DFT results

Rb3RhF6 (R-3); DFT (PBEsol); V/N 19 Å³ per atom
AlCdInO4 (R3m); SCAN0; theoretical smallest direct gap 3.621 eV
monoclinic Pt5 Rh1 (C2/m), uniaxial [100] strain of +3.6%, laterally clamped; DFT (r2SCAN); density of states within about 0.2 eV of the Fermi energy 1.883 states/eV per atom; energy difference ΔE with respect to the unstrained lattice 20.16 meV/atom; uniaxial tensile stress (negative in compression) 11.17 GPa
Y2HfTi3Ir4 (C222), -0.8% uniaxial strain along [100]; DFT (r2SCAN); unit cell dimension a 6.008 Å; unit-cell edge length b 10.83 Å; unit-cell edge length c 6.077 Å; density 10.66 g/cm³; average distance from each atom to its closest neighbor 2.683 Å; minimum first-shell distance around Hf 2.613 Å
monoclinic Ge1 In1 S3 (C2/m), (001)-plane biaxial strain: -3%; HISS; theoretical smallest direct gap 2.702 eV
orthorhombic In1 Ni2 Zn1 (Pmm2), constrained to the ZnPt2In lattice; SevenNet-0 (machine-learned potential); lowest ω_opt(Γ) (< 0 if imaginary) 33.22 cm-1
RbKCaH4 (I4mm); SevenNet-l3i5 (machine-learned potential); V/N 21 Å³ per atom
trigonal Cs1 F6 Ge1 Li1 (P312); DFT (r2SCAN); ΔHf -3.0 eV per atom
orthorhombic Al1 Hg2 K1 S4 (I222), 1 GPa; r2SCAN+rVV10+SOC; V/N 24 Å³ per atom
tetragonal Ag1 Cu1 Hf2 (P4/mmm); hybrid DFT (HSE06) (remark: doubtful: it includes the strain energy of another functional's geometry); ΔHf 0.1 eV per atom
half-Heusler MgCuSb; DFT (r2SCAN); V/N 20 Å³ per atom [measured: volume 19.55 Å³/atom (diffraction)]
InGaSe2I2 (Cm), -1.5% biaxial strain in the (010) plane; HSE06+D3(BJ); theoretical smallest direct gap 1.948 eV; energy difference ΔE with respect to the unstrained lattice 1.846 meV/atom; half-trace of the in-plane stress tensor (compression negative) -0.666 GPa
monoclinic ordered Si0.25Ge0.75S (Cm); rVV10; ΔHf -0.4 eV per atom
monoclinic Ba1 Ca2 O5 Sr2 (C2/m); r2SCAN0; theoretical energy gap 5.5 eV
MgFePt2 (P4/mmm), +1% biaxial strain in the (001) plane, other dimensions held; EAM (force field) (remark: doubtful: it relaxed to a cell whose proportions differ from the given one's by over 8%; without LO-TO splitting); top zone-centre optical mode 253 cm-1
rhombohedral Rh2 Sr1 Zn1 (R-3m); SevenNet-l3i5 (machine-learned potential); lowest ω_opt(Γ) (< 0 if imaginary) 30.32 cm-1
tetragonal C1 N2 Zn1 (I-42d), -0.5% strain applied along the [110] axis; DFT (PBEsol); V/N 13 Å³ per atom [measured: unstrained C1 N2 Zn1 (I-42d): volume 13.16 Å³/atom (293 K, diffraction)]
tetragonal Na1 Nb1 O4 Rb2 (I-42m); hybrid DFT (HSE06) (remark: without LO-TO splitting); top zone-centre optical mode 826 cm-1
rhombohedral Ge2 Pd1 Y1 (R-3m); DFT (PBEsol); density of states within about 0.2 eV of the Fermi energy 0.375 states/eV per atom; average Fermi velocity 5.739 10⁵ m/s; Hill shear modulus 36.81 GPa; Hill-averaged Young's modulus 98.98 GPa; C11 189.8 GPa; C12 93.82 GPa
trigonal Ba1 I1 Lu1 O6 (P312), (0001)-plane biaxial strain: +3%; hybrid DFT (HSE06); theoretical energy gap 4.0 eV
tetragonal Cl4 F2 K2 Mn1 (I4/mmm); r2SCAN+SOC; theoretical energy gap 1.4 eV
trigonal In2 Pb2 S1 Te4 (P-3m1); LDA (VWN); density of states within about 0.2 eV of the Fermi energy 0.055 states/eV per atom
zincblende HgSe (F-43m), (111)-plane biaxial strain: -1%; WC; energy difference ΔE with respect to the unstrained lattice 1.532 meV/atom; half-trace of the in-plane stress tensor (compression negative) -0.818 GPa
orthorhombic F1 Ni1 O2 (C222_1); vdW-DF-C09; theoretical energy gap 0.0 eV